InBAl2As4 (Pm), -2.4% uniaxial strain along [100]; SevenNet-0 (machine-learned potential); volume 21.9 A^3/atom
TiAl (P-6m2); PBEsol; volume 16.4 A^3/atom
cubic BaO6SrTi2 (Fm-3m), under uniaxial strain of -3% in the [111] direction; PBEsol; volume 12.1 A^3/atom
tetragonal Ca2Ge2MgPb (P-4m2), P-4m2-type order, 33% pairs of dissimilar atoms; PBEsol; volume 27.7 A^3/atom
LaLuGa2S6 (P4/mmm); PBEsol; volume 20.3 A^3/atom
Ta2Nb2AsBi3 (C2), -2% biaxial strain in the (001) plane; LDA; volume 20.1 A^3/atom
hcp Ir; SevenNet-0 (machine-learned potential); volume 14.6 A^3/atom; vs lab value: Ir (Fm-3m): volume = 14.15 Å³/atom (diffraction)
B2 NiAl (Pm-3m); PBE; volume 12.1 A^3/atom; vs lab value: volume = 11.96 Å³/atom (diffraction)
orthorhombic InS, (001) in-plane biaxial strain of -2.25%; PET-MAD-S 1.6 (machine-learned potential) (remark: doubtful: it relaxed to a cell whose proportions differ from the given one's by over 8%); volume 23.9 A^3/atom; vs lab value: unstrained InS (Pnnm): volume = 23.29 Å³/atom (diffraction)
rock-salt NTi; PBEsol; volume 9.3 A^3/atom; vs lab value: volume = 9.49 Å³/atom (diffraction)
Ta4RuS8 (P-3m1), +3% biaxial strain in the (0001) plane; PBE+D3(BJ); volume 18.1 A^3/atom
1T-Se2Sn (P-3m1), (0001) in-plane biaxial strain of +3%; SevenNet-0+D3(BJ) (machine-learned potential); volume 25.5 A^3/atom; vs lab value: unstrained Se2Sn (P-3m1): volume = 25.74 Å³/atom (diffraction)